First-principles data

Calculations on 2H-GaS (ε_[1$\bar{1}$00] = -0.75%, uniaxial) with PBE+D3(BJ) (remark: without LO-TO splitting) yield a top zone-centre optical mode of 361 1/cm. In the lab, unstrained GaS (layered hexagonal, P63/mmc) shows a highest zone-centre phonon of 359 cm⁻¹ (Raman spectroscopy).
With revTPSS, we obtain for rhombohedral InAlN$_2$ (R3m, #160) (ε_[0001] = -1.6%, uniaxial) an electron band mass of 0.10 mₑ.
Calculations on rock salt CrTe with PET-OMat-S (machine-learned potential) yield a bulk modulus K of 60 GPa. Experimentally, CrTe (P63/mmc) has a bulk modulus of 45.2 GPa.
Calculations on rhombohedral Ba$_2$LaSbO$_6$ (R$\bar{3}$, #148) ([1$\bar{1}$00]–[11$\bar{2}$0] shear strain: +0.75%) with PBEsol yield a strain energy of 0.095 meV/atom and a shearing stress of 0.293 GPa.